Q: What does HSE06+D3 give for FrSbO3 [R-3]?
A: The net magnetization is 0.0 μB per atom.

Q: What does r2SCAN+rVV10 give for potassium hexachloroplumbate (K2PbCl6) [Fm-3m]?
A: The mass per unit volume is 3.29 g/cm^3, the energy relative to the most stable decomposition products is 15 meV per atom and the cohesive energy E_c is 3.01 eV atom⁻¹.

Q: What does DFT (r2SCAN) give for CsNb2Se4 [Pmm2]?
A: The net magnetization is 0.0 μB per atom.

Task: estimate the VASP (HSE06 single points, Freysoldt) result for threefold vacancy beside Ti and Sc in polar HfO2 at Δμ(O) = −4.5 eV (remark: Fermi level 2 eV below the conduction edge).
Answer: formation energy (E_form) 1.66 eV

Q: What does DFT (r2SCAN) give for Nd2BeTiO6 [R-3] (remark: 4f moments left out)?
A: The net magnetization is 0.0 μB per atom.

Task: estimate the r2SCAN+rVV10 result for K3TeCl [Pnma].
Answer: mass per unit volume 2.44 g/cm^3, energy relative to the most stable decomposition products 39 meV per atom and cohesive energy E_c 2.92 eV atom⁻¹

Q: What does DFT (r2SCAN) give for the Hf2PdPt5(0001) surface [P-62m]?
A: The surface energy is 1.8 J/m².

Task: estimate the DFT (r2SCAN) result for URh2Zn2 [I4/mmm].
Answer: volume 16 Å³ per atom

Task: estimate the the study of a defect (r2SCAN, against HSE06's band edges) result for N substituting for O (NO) in K4UO5 [P-1].
Answer: energy of formation of the defect with the Fermi energy at the gap centre, in the growth limit that favours it 2.03 eV

Task: estimate the DFT (r2SCAN) result for hexagonal YGaO3 [P63cm].
Answer: calculated band-gap energy 3.7 eV

Q: What does VASP (PBEsol with hybrid band edges) give for GeO2, doped with 10^18 cm⁻³ Ga, grown at 800 °C with anion share 0.9 and 10^−2 bar of hydrogen, annealed at 700 °C (remark: hydrogen from H2 or its compound with the anion, whichever gives it the lower chemical potential)?
A: The E_A − E_V is 0.178 eV.

Task: estimate the HSE06 trap levels in a multiphonon trap-assisted tunnelling and Tsu-Esaki device model result for threefold N beside Nb in HfO2, 2 nm on 1.3 nm of SiO2.
Answer: log₁₀ of the gate dielectric leakage in A/cm² -2.72

Task: estimate the hybrid DFT (HSE06) result for CaThN2 [I41/amd].
Answer: calculated band-gap energy 1.9 eV

Q: What does r2SCAN+rVV10 give for the (001) surface of NaHf3Pd5 [P4/nmm]?
A: The electron work function is 2.2 eV.

Q: What does DFT (r2SCAN) give for the BaIr2Ga2(001) surface [I4/mmm]?
A: The surface energy is 0.9 J/m².

Q: What does our DFT code (PBEsol) give for Si: silicon with 2 Si added, in charge state +2, structure 534862?
A: The energy relative to the starting structure is -0.54 eV.

Q: What does DFT (r2SCAN) give for lithium indium oxide (LiInO2) [R-3m]?
A: The ion-clamped dielectric constant (r²SCAN) is 3.79.

Q: What does DFT (PBE) give for the (100) surface of Y2Os [I4/mcm]?
A: The surface energy is 1.0 J/m².

Task: estimate the Tsu-Esaki tunnelling with the PBEsol/HSE06 barrier and PBEsol band mass result for TiC on 2.5 nm HfO2 and 0.7 nm SiO2, oxygen plane with 3 N, contact plane with 4 Al.
Answer: log10 gate leakage -5.66 A/cm²

Q: What does DFT (r2SCAN) give for Ra2Rh5B4 [Fmmm]?
A: The ΔH_f is -0.4 eV atom⁻¹.

Q: What does DFT (PBE) give for the dimerized Cl–Si(O)–Si–SH surface?
A: The steric and strain contribution to the energy is 0.94 eV per dimer and the ionisation energy I is 5.30 eV.

Task: estimate the DFT (PBE) result for BaTh2Au2Si4 [P-6m2].
Answer: ΔH_f -0.7 eV atom⁻¹

In the lab, SrAl2O4 (P21) shows a volume of 13.71 Å³/atom (diffraction).
Task: estimate the DFT (r2SCAN) result for strontium aluminate (SrAl2O4) [P21].
Answer: volume 14 Å³ per atom

Q: What does DFT (PBE) give for BaCaPt [I4/mmm]?
A: The net magnetization is 0.0 μB per atom.

Q: What does our DFT code (PBEsol) give for GaN: GaN with 1 C, 1 O and 1 H added, and 2 Ga and 1 N removed, structure 46d2ba?
A: The energy relative to the starting structure is -0.49 eV.

Task: estimate the r2SCAN+rVV10 result for KLiPt [P4/nmm].
Answer: volume 23 Å³ per atom

Task: estimate the r2SCAN+rVV10 result for Yb2RuH6 [Fm-3m].
Answer: ΔH_f -0.7 eV atom⁻¹

Q: What does DFT (r2SCAN) give for ThSn(PO4)2 [P21] (no spin)?
A: The ΔH_f is -2.7 eV atom⁻¹.

Q: What does HSE06+D3 give for AgAlI4 [I-42m]?
A: The calculated band-gap energy is 3.9 eV.

Task: estimate the hybrid DFT (HSE06) result for half-Heusler LiInGe.
Answer: calculated E_g (direct) 0.21 eV

Q: What does DFT (PBE) give for the (011) surface of Ca3Au [Pnma]?
A: The electron work function is 2.8 eV.

Task: estimate the DFT (PBE) result for the LiPt2Al(110) surface [Fm-3m].
Answer: surface energy 1.3 J/m²